First-principles data

| Compound | Space group | System | experimental value | Method | Result |
|---|---|---|---|---|---|
| NaMgVF6 | P-31c | - | - | PBE+U | lattice parameter along the a axis 5.312 angstrom; unit-cell edge length c 8.966 angstrom |
| Na2CrFeO4 | Imma | - | - | PBE+U | highest spin magnetic moment among all atomic sites 4.270 Bohr magnetons |
| La2Hf2O5Se2 | I4/mmm, no. 139 | P = 4 GPa | - | r²SCAN+rVV10 | harmonic average of the effective mass of holes over crystal directions 0.548 m₀ |
| CsRb2NiF6 | R-3, no. 148 | - | - | PBE+U | total magnetic moment per atom 0.3 μB per atom |
| LaTiO3 | P-3m1 | - | LaTiO3 (orthorhombic, Pnma): ordered moment = 0.46 μB (for Ti) | HSE06 | highest spin magnetic moment among all atomic sites 0.965 Bohr magnetons |
| SrSnO3 | P3m1, no. 156 | - | SrSnO3 (Pnma): volume = 13.13 Å³/atom (diffraction) | PBE | volume 14 Å3/atom |
| Ge2SeTe | - | 2D sheet, uniaxial strain of +1% in the sheet plane, transverse to the shortest primitive vector | - | rev-vdW-DF2 | ionization potential (IP) 4.5 eV |
| LiPtIn2 | Fm-3m, no. 225 | - | - | vdW-DF-cx | incompressibility 87 GPa |